Crystal & Symmetry & Case & Functional & Remark & Top optical phonon [cm⁻¹] & lab value \\
\hline
FeCo2AlC & P4/mmm & +1% biaxial strain in the (100) plane & PBEsol & without LO-TO splitting & 719 & - \\
Cd$_3$HgO$_4$ & Pmmm & uniaxially strained by +3% along [010] & LDA & without LO-TO splitting & 415 & - \\
PbBi$_2$CdO$_6$ & R3 & - & PBEsol & without LO-TO splitting & 521 & - \\
GaKO$_2$ & I-42d & - & PBEsol & without LO-TO splitting & 746 & - \\
Cu$_2$Mg$_2$Ba$_3$As$_4$ & P-3m1 & - & r²SCAN & without LO-TO splitting & 290 & - \\
K2NiF4-type VSr$_2$O$_4$ & - & under biaxial strain of +2% in the (001) plane & PBEsol & without LO-TO splitting & 542 & unstrained VSr2O4 (I4/mmm): highest zone-centre phonon 605 cm⁻¹ (polycrystal, 280 K, Lorentz fit to infrared reflectivity) \\
GaAlZn$_2$Ag$_2$Te$_6$ & P1 & pressure: 3 GPa & r²SCAN & without LO-TO splitting & 346 & - \\
B8 MgTe & - & under biaxial strain of +1.5% in the (11-20) plane & PBEsol & without LO-TO splitting & 298 & - \\
TaTe$_4$ & P4/mcc & - & vdW-DF3-opt1 & without LO-TO splitting & 178 & - \\
ZnSrO$_2$ & Pnma & - & rigid-ion Morse (force field) & without LO-TO splitting & 749 & - \\
Hf$_2$BiNaO$_6$ & Imm2 & uniaxially strained by +2% along [001], zero transverse strain & HSE06 & without LO-TO splitting & 797 & - \\
AlOs$_6$Si & P4/mmm & in the Ni$_6$AlSi lattice & PET-OMat-S (machine-learned potential) & without LO-TO splitting & 485 & - \\
ZrTe & P4/nmm & +2.4% biaxial strain in the (001) plane, other dimensions held & optB88-vdW & without LO-TO splitting & 188 & - \\
GaAgSe$_2$O$_8$ & C2/m & under biaxial strain of -2% in the (001) plane & r²SCAN & without LO-TO splitting & 964 & - \\
SnIn$_4$O$_8$ & C2/m & uniaxially strained by -2.4% along [001], zero transverse strain & r²SCAN & without LO-TO splitting & 734 & - \\
B19 IrW & - & under biaxial strain of -0.8% in the (001) plane & r²SCAN & without LO-TO splitting & 190 & - \\
Pd$_2$InAu$_2$Sb & P-4m2 & - & PBEsol & without LO-TO splitting & 181 & - \\
NiTe$_2$ & Pnnm & - & r²SCAN & without LO-TO splitting & 192 & - \\
Zn$_3$BeO$_4$ & P-4m2 & - & r²SCAN & without LO-TO splitting & 786 & - \\
AuRb$_2$H$_5$ & I4mm & under biaxial strain of +3.6% in the (001) plane & WC & without LO-TO splitting & 2039 & - \\
LuGeS & P4/nmm & - & HSE06 & without LO-TO splitting & 277 & - \\
Au$_5$Mn & P-62m & +2.25% shear, axes [0001] and [1-100] & r²SCAN & without LO-TO splitting & 161 & - \\
GeS & P3m1 & - & r2SCAN+rVV10 & without LO-TO splitting & 377 & - \\
Au$_2$RuZr & P4/mmm & - & PBEsol & without LO-TO splitting & 192 & - \\
Al$_2$ZnAuY & I4mm & - & r²SCAN & without LO-TO splitting & 305 & - \\
scheelite-type HfSiO$_4$ & - & - & PBEsol & without LO-TO splitting & 878 & HfSiO4 (I41/amd): highest zone-centre phonon 1022 cm⁻¹ (powder, Raman spectroscopy) \\
Y2CuAgSn & Amm2 & at 6 GPa & r²SCAN & without LO-TO splitting & 208 & - \\
B$_2$NP & I-42d & - & PBEsol & without LO-TO splitting & 924 & - \\
LiHSe & Ama2 & - & r2SCAN+D4 & without LO-TO splitting & 2379 & - \\
HgO & P3221 & +1.5% biaxial strain in the (11-20) plane & HSE06+D3(BJ) & without LO-TO splitting & 637 & - \\
WY$_2$N$_4$ & Fddd & - & r2SCAN+D3(BJ) & without LO-TO splitting & 944 & - \\
GaZnNi & Pmmm & - & SevenNet-0 (machine-learned potential) & without LO-TO splitting & 293 & - \\